DFT results

Re substituting for W in W2B in I4/mcm (under -2% of biaxial strain in the (001) plane, 6.25% Re) was studied in GGA-PBE, where its lattice constant a equals 5.470 Å, its lattice constant c equals 4.872 Å, its mean distance from the doped site to its 15 nearest neighbours equals 2.749 Å and its change in volume per atom equals -0.193 %.
In substituting for Ge (site 5 of 7) in CGe7 in P3m1 (site fraction 1/28) was studied in GGA-PBEsol, where its lattice constant a equals 3.829 Å, its lattice constant c equals 12.84 Å, its mean distance from the doped site to its nearest neighbour equals 2.168 Å and its change in volume per atom equals 1.261 %.
In experiments on MoTe2 (P21/m), a = 6.32, b = 3.469, c = 13.86 Å (1T' monoclinic, single crystal, 300 K, single-crystal X-ray diffraction, on the paper's own axes). 1T'-MoTe2 was studied in r2SCAN+D3(BJ), where its lattice constant a equals 6.328 Å, its lattice constant b equals 3.500 Å and its lattice constant c equals 13.94 Å.
W4SeTe7 in Pm was studied in rVV10, where its lattice constant a equals 6.173 Å, its lattice constant b equals 3.565 Å and its lattice constant c equals 14.18 Å.
InO7ScSi2 in C2 was studied in GGA-PBEsol, where its lattice constant a equals 6.563 Å, its lattice constant b equals 8.560 Å and its lattice constant c equals 4.709 Å.
Within GGA-PBEsol, Sb substituting for Pt in AsCuPtS2 in Cmc2_1 (site fraction 1/6) is found to have a lattice constant a of 3.791 Å, a lattice constant b of 15.78 Å, a lattice constant c of 5.928 Å, a mean distance from the doped site to its 6 nearest neighbours of 2.645 Å and a change in volume per atom of 3.441 %.
Within r2SCAN meta-GGA, O6Sr2TaTi in P4/mmm is found to have a lattice constant a of 3.983 Å and a lattice constant c of 7.975 Å.
As substituting for S (next to 3 Nb) in NbMoSSe3 in P3m1 (1 in 6) was studied in r2SCAN+D3(BJ), where its lattice constant a equals 3.351 Å, its lattice constant c equals 25.55 Å, its mean distance from the doped site to its 3 nearest neighbours equals 2.549 Å and its change in volume per atom equals 0.568 %.